DFT results

r²SCAN+rVV10 run on HfTaS2Se2 (space group C2/m), -2.25% biaxial strain in the (100) plane finished: mean density of states in a window of roughly ±0.2 eV centred on EF = 0.313 states/eV per atom
DFT-PBEsol run on TiIrCuAl5 (space group P3m1), +2% biaxial strain in the (0001) plane finished: mean density of states in a window of roughly ±0.2 eV centred on EF = 0.547 states/eV per atom, E_strain = 7.536 meV per atom, direction-averaged in-plane stress σip (positive for tension) = 3.833 GPa
DFT-PBEsol run on MnCo3 (space group P6_3/mmc) finished: mean density of states in a window of roughly ±0.2 eV centred on EF = 1.595 states/eV per atom, electron spin polarization in an energy window around EF = 44.59 %, largest atomic spin magnetic moment = 0.542 Bohr magnetons, relative energy E_rel (reference: R-3m structure) = -17.34 meV per atom [measured: Co0.75Mn0.25 (alloy, Fm-3m): ordered moment 0.6 μB (for Co, average moment)]
WC run on Ta5W4Mo (space group P4/mmm) finished: mean density of states in a window of roughly ±0.2 eV centred on EF = 0.703 states/eV per atom
optB88-vdW run on Cu3AsTe4 (space group I-42m) finished: mean density of states in a window of roughly ±0.2 eV centred on EF = 0.493 states/eV per atom
PBEsol+SOC run on ScNiBi2 (space group P4/nmm), on the lattice of GdNiBi2 finished: mean density of states in a window of roughly ±0.2 eV centred on EF = 0.654 states/eV per atom
DFT (LDA) run on SrLi2Pd (space group Cmcm) finished: mean density of states in a window of roughly ±0.2 eV centred on EF = 0.397 states/eV per atom
vdW-DF3-opt2 run on Ba6IrO (space group P-31m) finished: mean density of states in a window of roughly ±0.2 eV centred on EF = 0.921 states/eV per atom